DFT results

* ScHf2Ta2N4 in R-3m: r2SCAN bulk modulus 266 GPa
* K4MnSbCl3 in P4/nmm: PBE net magnetic moment 0.00 μB/atom
* wurtzite lithium chloride: r2SCAN+rVV10 volume 20.1 Å³/atom; vs expt.: LiCl (Fm-3m): volume 17.00 Å³/atom (diffraction)
* GaS in Pnnm: r2SCAN density 3.70 g/cm³, energy above competing phases 66 meV/atom, cohesive energy 3.61 eV/atom; vs expt.: GaS (P63/mmc): density 3.86 g/cm³ (298 K)
* Fe3O4F in C2: r2SCAN+U largest atomic moment 3.91 μB, magnetisation 0.00 T, lead of parallel spins over the best other order -156 meV per magnetic atom
* KCuMn2F6 in R32: r2SCAN calculated band gap 1.28 eV
* NaBa2InO2(O2)2 in C2: r2SCAN net magnetic moment 0.00 μB/atom
* La2Ru2I in P63/mmc: r2SCAN+rVV10 (remark: the magnetic order is undecided) net magnetic moment 0.26 μB/atom
* caesium selenide (Cs2Se) in Pbca: r2SCAN density 4.16 g/cm³, energy above competing phases 34 meV/atom, cohesive energy 2.55 eV/atom; vs expt.: Cs2Se (phase not stated): density 4.39 g/cm³ (pycnometric), cohesive energy 2.85 eV per atom (heats of formation)
* cubic rubidium hexafluoromanganate(IV): PBE largest atomic moment 2.39 μB, magnetisation 0.00 T, lead of parallel spins over the best other order 0.0 meV per magnetic atom
* Cd2AsCl in P-4m2: r2SCAN density 4.83 g/cm³, energy above competing phases 39 meV/atom, cohesive energy 2.17 eV/atom
* BaSbO3 in Fm-3m, gap: HSE06, wavelength: 589, thickness: 500: r2SCAN calculated Kane energy of the transition across the least direct gap 3.51 eV